Calculated properties

Formula & Space group & Case & measured & Functional & Theoretical band gap [eV] \\
\hline
rhombohedral Sn4S6SeTe & R3m, #160 & - & - & TM & 0.45 \\
tetragonal copper indium gallium telluride (Cu2InGaTe4) & I-42m, #121 & (001) in-plane biaxial strain of +0.5% & Cu2InGaTe4 (alloy, I-42d): band gap = 1.27 eV (film, optical absorption) & r²SCAN0 & 1.56 \\
HfTiO4 & P2/c & - & HfTiO4 (orthorhombic, Pbcn): optical gap = 3.42 eV (film, annealed, indirect allowed transition, XPS Hf:Ti 0.38:0.62, optical absorption) & AM05 & 2.83 \\
rhombohedral BaCaBiSbO6 & R3, #146 & - & - & r2SCAN & 2.69 \\